At the WC level, Mg₂Au₄AlGa intermetallic (P6̄m2) (SL with (m, n) = (2, 2)) (remark: doubtful: differences from other cells or methods may come from unequal k-meshes, smearings or other settings) shows a density of states N(E) averaged over approximately E_F ± 0.4 eV of 0.219 states/eV per atom. When MnRh (Pm-3m) is measured, the volume is 14.10 Å³/atom (diffraction). According to MACE-MPA-0 (machine-learned potential), MnRh intermetallic (Pm3̄m) has a mean atomic volume of 14 Å³ per atom. At the HSE06+BSE level, the barium lead titanium oxide BaPbTi₂O₆ (P4mm) (SL with (m, n) = (1, 1)) (remark: doubtful: differences from other cells or methods may come from unequal k-meshes, smearings or other settings) shows a R at 589 nm of 18.77 % and a refractive index at 589 nm of 2.529. According to SOGGA, NbRuCoAl intermetallic (F4̄3m) has a calculated VBM–CBM gap of 0.0 eV. According to DFT (PBEsol), Fe3Ni3C2 (P321) (1 + 1 superlattice) has a formation energy of 0.1 eV/atom. At the DFT (r2SCAN) level, the francium zinc cadmium arsenide Fr₂ZnCdAs₂ (P6̄m2) (SL with (m, n) = (1, 1)) shows a C44 of 11.63 GPa, a Poisson's ratio (Voigt–Reuss–Hill average) of 0.259, a longitudinal sound velocity v_l (polycrystalline) of 2.881 km s⁻¹, a v_t (polycrystal) of 1.644 km s⁻¹ and an elastic-constant Debye temperature T_D of 167.4 K. At the PET-OMat-S (machine-learned potential) level, TiNiPt₂Ga₂ intermetallic (Amm2) shows a mean atomic volume of 15 Å³ per atom. In the lab, Nb3In (Pm-3n) shows a volume of 18.64 Å³/atom (diffraction). According to DFT (r2SCAN), beta-W-type Nb₃In has a mean atomic volume of 19 Å³ per atom. At the MS-PBEl level, MgFePd2 (Pmmm) (remark: not the ground state) shows a density of states N(E) averaged over approximately E_F ± 0.4 eV of 0.556 states/eV per atom, a spin polarization around the Fermi energy of -58.03 % and a highest spin magnetic moment among all atomic sites of 3.206 Bohr magnetons. At the SevenNet-0+D3(BJ) (machine-learned potential) level, AgGaSeS (Pmm2) (SL with (m, n) = (3, 3)) shows a formation energy of -0.5 eV/atom. According to DFT (PBEsol), the strontium tin oxide Sr₆Sn₂O (P3̄m1) has a mean atomic volume of 31 Å³ per atom. According to DFT (r2SCAN), Li₃AgH₄Se₄ (P2) has a hole eff. mass (directional harmonic avg.) of 0.758 m₀. According to DFT (PBEsol), MgCdSe2 (I-42d) has a hole eff. mass (directional harmonic avg.) of 0.341 m₀. According to PET-OMat-S (machine-learned potential), TaCoIr (Pmmm) (1 + 1 superlattice) has a G_H of 118.7 GPa, a Young's modulus (Voigt–Reuss–Hill average) of 308.2 GPa, a Poisson's ratio (Voigt–Reuss–Hill average) of 0.298, a longitudinal sound velocity v_l (polycrystalline) of 4.961 km s⁻¹, a v_t (polycrystal) of 2.661 km s⁻¹ and an elastic-constant Debye temperature T_D of 364.8 K. At the DFT (PBEsol) level, the indium gold antimonide InAu₂Sb (Amm2) shows a formation energy of -0.1 eV/atom. According to DFT (PBEsol), the chromium manganese phosphide CrMnP₂ (Pmn2₁) has a mean atomic volume of 11 Å³ per atom. At the DFT (PBEsol) level, LiCuSiS₃ (P1) (SL with (m, n) = (1, 1)) shows a mean atomic volume of 18 Å³ per atom. At the DFT (r2SCAN) level, the barium strontium copper germanide BaSrCu₂Ge₄ (C2/m) (SL with (m, n) = (2, 2)) shows a density of states N(E) averaged over approximately E_F ± 0.4 eV of 0.367 states/eV per atom. At the DFT (r2SCAN) level, Ti₄CrMoCo₂ intermetallic (P4/mmm) (SL with (m, n) = (1, 1)) shows a density of states N(E) averaged over approximately E_F ± 0.4 eV of 0.733 states/eV per atom, a spin polarization around the Fermi energy of -21.49 % and a highest spin magnetic moment among all atomic sites of 2.082 Bohr magnetons. At the HISS level, a sheet of chromium sulfide chloride (CrSCl) (double layer, interlayer rotation 180°, Cl at the Cr top site) shows a highest spin magnetic moment among all atomic sites of 3.025 Bohr magnetons. According to PET-OMat-S (machine-learned potential), SiGeS₄ (Pc) (SL with (m, n) = (2, 2)) has a bulk elastic modulus of 21 GPa. At the DFT (r2SCAN) level, the scandium tantalum niobium nitride Sc₂TaNbN₄ (R3m) (SL with (m, n) = (1, 1)) shows a crystal density of 7.974 g/cc, a mean NN distance of 2.192 Å, a lattice constant a of 3.052 Å, a c-axis length of 32.51 Å, an avg. distance from Nb to its 6 NNs of 2.223 Å and an avg. distance from Ta to its 6 NNs of 2.218 Å. At the HSE06+D3 level, a sheet of GaTeSiAs (bilayer, parallel stacking, Te over Te) (remark: doubtful) shows an electron affinity (EA) of 4.3 eV. At the PET-OMat-S (machine-learned potential) level, Pt₆SnPb intermetallic (Fm3̄m) (SL with (m, n) = (1, 1)) shows a bulk elastic modulus of 180 GPa.